When intermetallic W3Ta3PtAg (space group Pmmm) (-2.25% (001) biaxial strain) is calculated with PBEsol, the volume per atom is 16.0 Å³ per atom. We ran PBEsol on rock-salt HfN (space group Fm-3m) (at 1.5 GPa) and found that its average DOS within approximately ±0.2 eV of the Fermi level is 0.298 states/eV per atom, its Fermi velocity averaged over the Fermi surface is 11.09 10⁵ m/s, its free-carrier plasma energy averaged over all directions is 9.383 eV and its direction-averaged ρλ is 6.469 10⁻¹⁶ Ω m². Measurements on HfN (Fm-3m) find a plasma energy of 7.3 eV (film, 295 K, Drude-Lorentz fit to published optical spectra). When CaS2SeZn2 (space group P3m1) is calculated with PBEsol (remark: doubtful: the cell is unstable against strain in DFT), the elastic stiffness c11 is 75.64 GPa, the elastic stiffness c12 is 46.52 GPa, the elastic stiffness c13 is 37.39 GPa, the elastic stiffness c33 is 112.5 GPa and the elastic stiffness c44 is -31.55 GPa. We ran PBEsol on ScCdInO4 (scandium cadmium indium oxide) (space group R3m) (-3% (11-20) biaxial strain) and found that its volume per atom is 13.5 Å³ per atom. When KAgBr2 (potassium silver bromide) (space group P-3m1) (constrained to the KAgCl2 lattice) is calculated with r2SCAN, the reciprocal of the direction-averaged inverse hole effective mass is 0.963 m₀. When BiSb3Se3Te3 (space group R3m) is calculated with optB88-vdW (remark: doubtful: the gap is so narrow that the bands may be inverted), the CBM effective mass is 0.17 m₀. When Zr2CO (space group Fd-3m) is calculated with SevenNet-0 (machine-learned potential), the volume per atom is 12.7 Å³ per atom. When FeTeSe (space group Pmn21) is calculated with GW (G0W0 from PBE), the calculated direct gap Eg,dir is 0.787 eV. When Zr3Cu4Ge2 (space group P-62m) is calculated with PBEsol, the average DOS within approximately ±0.2 eV of the Fermi level is 0.365 states/eV per atom. We ran r2SCAN on Sr2ZrTiO6 (strontium zirconium titanium oxide) (space group P4/mmm) and found that its volume per atom is 13.2 Å³ per atom. When sodium carbide (NaC) (space group I41/acd) (+2.25% (001) biaxial strain) is calculated with PBE, the ε⊥ (normal to the (001) plane) is -1.224 %. We ran PBEsol on HfZr4V2N7 (space group Cm) (-2% biaxial strain in the (001) plane) and found that its volume per atom is 10.6 Å³ per atom.